Computed values

Experimentally, ScRh3 (Pm-3m) has a = 3.898 Å (ordered Cu3Au type). r2SCAN+D3 gives L12 ScRh3 a unit-cell edge length a of 3.876 angstrom.
When SnO2 (P42/mnm) is measured, the band gap is 3.7 eV (rutile). evGW0 predicts that rutile SnO2 [P4_2/mnm] (structure relaxed at the r²SCAN level) has a calculated bandgap energy of 3.53 eV.
rVV10 predicts that pyrite-type RhSe2 has an enthalpy of formation of -0.36 eV/atom.
B3LYP gives chalcopyrite CdSiAs2 [I-42d] a static k value of 13.8.
HSE06+D3 gives CsBa2SnS4Cl [P21/c] a calculated minimum direct band gap of 3.88 eV.
In experiments on LiH (Fm-3m), the shear modulus is 35.6 GPa (powder, ultrasonic pulse-echo), the Young's modulus is 78.1 GPa (polycrystal, 298 K, 6Li isotope, ultrasound), the Poisson's ratio is 0.086 (polycrystal, 298 K, 6Li isotope, ultrasound), the C11 is 67.2 GPa (298 K, adiabatic, 7Li isotope) and the C12 is 14.93 GPa (B1, single crystal, 298 K). BLYP predicts that LiH [Fm-3m] has an aggregate shear modulus of 39.2 GPa, an aggregate Young's modulus of 85.6 GPa, an aggregate Poisson's ratio of 0.0908, an elastic constant C11 of 70.5 GPa, an elastic constant C12 of 17.0 GPa and an elastic constant C13 of 17.0 GPa.
Experimentally, CuAlSe2 (I-42d) has a band gap of 2.7 eV (chalcopyrite, 298 K). MS2 gives chalcopyrite CuAlSe2 a calculated minimum direct band gap of 1.40 eV.
As measured, Cr3Ga (Pm-3n) has a volume of 12.58 Å³/atom (diffraction). RPBE gives A15 Cr3Ga a V/N of 12.4 Å^3/atom.
BLYP predicts that Ca4GdO(BO3)3 [Cm] has an elastic constant C33 of 151 GPa, an elastic constant C44 of 31.4 GPa and an elastic constant C66 of 49.0 GPa.
In experiments on ScFe2 (P63/mmc), a = 4.954, c = 8.104 Å (powder, energy-dispersive XRD at zero pressure). optB86b-vdW gives C14 ScFe2 a unit-cell edge length a of 4.852 angstrom and a c-axis length of 7.967 angstrom.
As measured, NaAlGe (P4/nmm) has a volume of 21.46 Å³/atom (diffraction). HSE06 hybrid DFT predicts that NaAlGe [P4/nmm] has a V/N of 21.3 Å^3/atom.
r2SCAN+D4 gives L12 ZrRh3 an aggregate shear modulus of 124 GPa, an aggregate Young's modulus of 316 GPa, an aggregate Poisson's ratio of 0.277, an elastic constant C11 of 353 GPa, an elastic constant C12 of 177 GPa and an elastic constant C13 of 177 GPa.
LAK gives strontium hexaferrite (SrFe12O19) an enthalpy of formation of -1.94 eV/atom.
Experiment gives Tl2Ba2CaCu2O8 (I4/mmm) a = 3.855, c = 29.31 Å (Tl-2212, polycrystal, powder X-ray diffraction). vdW-DF2 gives Tl2Ba2CaCu2O8 [I4/mmm] a unit-cell edge length a of 3.961 angstrom and a c-axis length of 30.814 angstrom.
Experiment gives CsErZnSe3 (Cmcm) a = 4.117, b = 15.816, c = 10.857 Å (153 K, diffraction, on the paper's own axes). r2SCAN+rVV10 gives CsErZnSe3 [Cmcm] a unit-cell edge length a of 4.092 angstrom, a lattice parameter b of 15.799 angstrom and a c-axis length of 10.800 angstrom.
In the lab, GaS (P63/mmc) shows an electronic permittivity of 6.7 (hexagonal, in the basal plane). DFT (PBEsol) gives β-GaS [P63/mmc] (on the r2SCAN+rVV10 structure) (remark: on the structure from r²SCAN+rVV10) an ion-clamped dielectric constant of 6.47.
DFT-LDA gives dimorphite (As4S3) a calculated bandgap energy of 1.50 eV.
Measurements on Ba2BiFeS5 (Pnma) find a = 12.096, b = 8.893, c = 8.824 Å (orthorhombic Pnma, powder, 300 K, synchrotron XRPD Rietveld, on the paper's own axes). r2SCAN0 predicts that Ba2BiFeS5 [Pnma] has a unit-cell edge length a of 12.230 angstrom, a lattice parameter b of 8.928 angstrom and a c-axis length of 9.007 angstrom.
In the lab, AlN (P63mc) shows a zone-centre TO phonon of 673 cm⁻¹ (wurtzite, E1). r2SCAN meta-GGA gives AlN (remark: the highest polar mode's) a zone-centre transverse optical phonon frequency of 680 cm-1.
optB88-vdW gives Ce3Al [P6_3/mmc] a longitudinal sound speed of 3.02 km/s, a shear sound velocity of 1.46 km/s and a Debye characteristic temperature of 155 K.
r2SCANh predicts that CsSbSe2 [P21/c] has a calculated minimum direct band gap of 2.27 eV.
r2SCAN+D4 predicts that tetragonal KHF2 (remark: the highest polar mode's) has a zone-centre transverse optical phonon frequency of 1370 cm-1.
When K3Ta2AsS11 (Cc) is measured, the volume is 24.22 Å³/atom (100 K, diffraction). vdW-DF2 gives K3Ta2AsS11 [Cc] a V/N of 27.0 Å^3/atom.
In the lab, Cr3Ir (Pm-3n) shows a Debye temperature of 449 K (A15). MS2 predicts that A15 Cr3Ir has a longitudinal sound speed of 6.02 km/s, a shear sound velocity of 3.37 km/s and a Debye characteristic temperature of 477 K.
As measured, ZnS (P63mc) has a volume of 19.81 Å³/atom (diffraction). BLYP predicts that wurtzite ZnS [P6_3mc] has a V/N of 21.3 Å^3/atom.
When MnWO4 (P2/c) is measured, the ordered moment is 4.6 μB (for Mn, at a low temperature, by neutron powder diffraction, on a polycrystal). r2SCANh predicts that wolframite-type MnWO4 has a spin magnetic moment μS on the manganese atom of 4.16 Bohr magnetons.
When CaTiO3 (Pm-3m) is measured, a = 3.897 Å (cubic perovskite, high-temperature phase, above 1634 K). BLYP gives cubic perovskite CaTiO3 a unit-cell edge length a of 3.913 angstrom.
In experiments on Mn2Mo3O8 (P63mc), the ordered moment is 4.3 μB (for Mn, 4.2 K, neutron powder diffraction). rev-vdW-DF2 gives Mn2Mo3O8 [P6_3mc] a spin magnetic moment μS on the manganese atom of 3.87 Bohr magnetons and a spin magnetic moment μS on the molybdenum atom of 0.01 Bohr magnetons.
Experiment gives FeBr2 (P-3m1) a volume of 25.63 Å³/atom (293 K, diffraction). HSEsol gives FeBr2 [P-3m1] a V/N of 26.3 Å^3/atom.
Experiment gives KZnF3 (Pm-3m) a C44 of 38.1 GPa. revPBE+D3 gives cubic KZnF3 an elastic constant C33 of 115 GPa, an elastic constant C44 of 32.6 GPa and an elastic constant C66 of 32.6 GPa.
r2SCAN meta-GGA predicts that C15 TaCo2 has an enthalpy of formation of -0.10 eV/atom.
In experiments on Mg(OH)2 (P-3m1), the electronic permittivity is 2.5 (brucite, single crystal, along c, square of measured refractive index). HSE06+D3 predicts that brucite Mg(OH)2 [P-3m1] has an ion-clamped dielectric constant of 2.47.